{"formula": "AuPtCd2Pb2", "sg": "F222", "xc": "AM05", "bulk modulus [GPa]": 74}
{"formula": "B1 ScS", "xc": "PBEsol", "density of states within about 0.2 eV of the Fermi level [states/eV per atom]": 0.507, "mean Fermi velocity [10⁵ m/s]": 7.516}
{"formula": "Sc2GaAlO6", "sg": "P-6m2", "case": "-2.4% uniaxial strain along [11-20]", "xc": "PBEsol", "energy relative to the unstrained cell [meV/atom]": 4.616, "uniaxial stress, positive in tension [GPa]": -5.626}
{"formula": "monoclinic Mn3 Na1 Ni1 O8", "sg": "Cm", "xc": "PBE+U", "volume [Å³ per atom]": 10.8}
{"formula": "triclinic Al3 Ga5 N8", "sg": "P1", "xc": "PBEsol", "energy relative to the Cm order with 50% unlike pairs [meV/atom]": -1.128}
{"formula": "rhombohedral Bi2 Fe1 Mn1 O6", "sg": "R3", "case": "+2% equibiaxial strain in (0001), other strain components zero", "xc": "MACE-MPA-0 (machine-learned potential)", "energy relative to the unstrained cell [meV/atom]": 6.495, "mean in-plane stress, positive in tension [GPa]": 4.047}
{"formula": "monoclinic Al2 B3 N3 P2", "sg": "Cm", "case": "P = 5 GPa", "xc": "rVV10", "hole mass (harmonic mean over directions) [m_e]": 0.456}
{"formula": "rhombohedral Ge1 Si4 Sn5", "sg": "R3m", "case": "under biaxial strain of +1% in the (11-20) plane", "xc": "PET-MAD-S 1.6 (machine-learned potential)", "volume [Å³ per atom]": 27.8}
{"formula": "rhombohedral O3 Sr1 Ti1", "sg": "R3m", "xc": "PBEsol", "calculated smallest direct gap [eV]": 2.599, "expt.": "O3 Sr1 Ti1 (cubic perovskite, Pm-3m): smallest direct gap = 3.75 eV"}
{"formula": "trigonal Cr1 Mo1 N2", "sg": "P-3m1", "case": "P-3m1-type order, 25% pairs of dissimilar atoms", "xc": "PBEsol", "remark": "doubtful: the cells may differ in a second way, such as a distortion that only some of them made, so their differences needn't come from the stated change", "density [g/cm³]": 8.238, "mean distance to the nearest neighbour [Å]": 2.053}
{"formula": "monoclinic Pt1 S4 Zr1", "sg": "C2/m", "xc": "PET-OMAD-S+D3(BJ) (machine-learned potential)", "remark": "without LO-TO splitting", "highest zone-center phonon [cm⁻¹]": 354}
{"formula": "trigonal Cd1 Hg1 S4 Zn2", "sg": "P3m1", "case": "P3m1-type order, 30% pairs of dissimilar atoms", "xc": "PBEsol", "volume [Å³ per atom]": 22.0}
{"formula": "orthorhombic O6 Pb2 Ti1 Zr1", "sg": "Pmm2", "case": "under +3.38% shear between [100] and [001]", "xc": "LDA", "remark": "doubtful", "hole mass (harmonic mean over directions) [m_e]": 0.489}
{"formula": "tetragonal Ba2 Hf1 O6 Zr1", "sg": "P4/mmm", "case": "under biaxial strain of -2.4% in the (110) plane", "xc": "PBE", "hole mass (harmonic mean over directions) [m_e]": 1.242}
{"formula": "trigonal C4 Hf1 Si3", "sg": "P3m1", "xc": "r2SCAN", "hole mass (harmonic mean over directions) [m_e]": 2.234}
{"formula": "monoclinic Mo4 Se5 Te3", "sg": "Pm", "case": "under biaxial strain of -1% in the (001) plane", "xc": "r2SCAN+D3(BJ)-ATM", "remark": "without LO-TO splitting", "highest zone-center phonon [cm⁻¹]": 339}
{"formula": "B2 BePd", "sg": "Pm-3m", "xc": "PBEsol", "volume [Å³ per atom]": 11.0, "expt.": "volume = 11.13 Å³/atom (diffraction)"}
{"formula": "PbHf2SiO8", "sg": "P2", "xc": "MS2", "formation energy [eV per atom]": -2.70}
{"formula": "InAl4BN6", "sg": "P3m1", "xc": "LDA", "electron effective mass [electron masses]": 0.46}
{"formula": "Ga1 In1 S2", "case": "isolated sheet", "xc": "PBEsol", "formation energy [eV per atom]": -0.56}
{"formula": "Ti3VO8", "sg": "Cm", "case": "-1.5% biaxial strain in the (001) plane, other dimensions held", "xc": "PBE", "largest spin moment on one atom [μB]": 0.874, "energy relative to the unstrained cell [meV/atom]": 7.680, "mean in-plane stress, positive in tension [GPa]": -6.445}
{"formula": "orthorhombic B4 Co3 Ni5", "sg": "Amm2", "case": "P = 8 GPa", "xc": "PBEsol", "magnetic moment [μB per atom]": 0.12}
{"formula": "rhombohedral Ta1 Te2", "sg": "R-3m", "xc": "r2SCAN+rVV10", "volume [Å³ per atom]": 27.8, "expt.": "Ta1 Te2 (C2/m): volume = 26.32 Å³/atom (diffraction)"}
{"formula": "Nb4CrN5", "sg": "I4/mmm", "xc": "PET-OMat-S (machine-learned potential)", "remark": "not the ground state; without LO-TO splitting", "highest zone-center phonon [cm⁻¹]": 568}